GdB3O6 (space group C2/c) by an estimate of Ce³⁺'s light (PBEsol ΔSCF and a learned potential's force constants, scaled to measurement) => estimated Ce³⁺ 5d→4f emission energy 4.35 eV
monoclinic barium magnesium oxide (Ba₂MgO₃) (space group C2/c) by an estimate of Ce³⁺'s light (r2SCAN+U ΔSCF and a learned potential's force constants, scaled to measurement) => estimated Ce³⁺ 5d→4f emission energy 2.55 eV
orthorhombic strontium lanthanum oxide (Sr₂La₂O₅) (space group Cmce) by an estimate of Ce³⁺'s light (r2SCAN+U ΔSCF and a learned potential's force constants, scaled to measurement) => estimated Ce³⁺ 5d→4f emission energy 2.26 eV
monoclinic Ba(N₃)Cl (space group P2₁/m) by an estimate of Ce³⁺'s light (r2SCAN+U ΔSCF and a learned potential's force constants, scaled to measurement) => estimated Ce³⁺ 5d→4f emission energy 3.79 eV
monoclinic Y₂Si₄CN₆ (space group P2₁/c) by an estimate of Ce³⁺'s light (r2SCAN+U ΔSCF and a learned potential's force constants, scaled to measurement) => estimated Ce³⁺ 5d→4f emission energy 2.22 eV
calcite calcium carbonate (space group R-3c) by an estimate of Ce³⁺'s light (PBEsol ΔSCF and a learned potential's force constants, scaled to measurement) => estimated Ce³⁺ 5d→4f emission energy 3.52 eV
monoclinic gadolinium zirconium oxide (Gd₂ZrO₅) (space group P2₁/c) by an estimate of Ce³⁺'s light (r2SCAN+U ΔSCF and a learned potential's force constants, scaled to measurement) => estimated Ce³⁺ 5d→4f emission energy 2.54 eV
orthorhombic perovskite SZO (space group Pnma) by an estimate of Ce³⁺'s light (PBEsol ΔSCF and a learned potential's force constants, scaled to measurement) => estimated Ce³⁺ 5d→4f emission energy 3.29 eV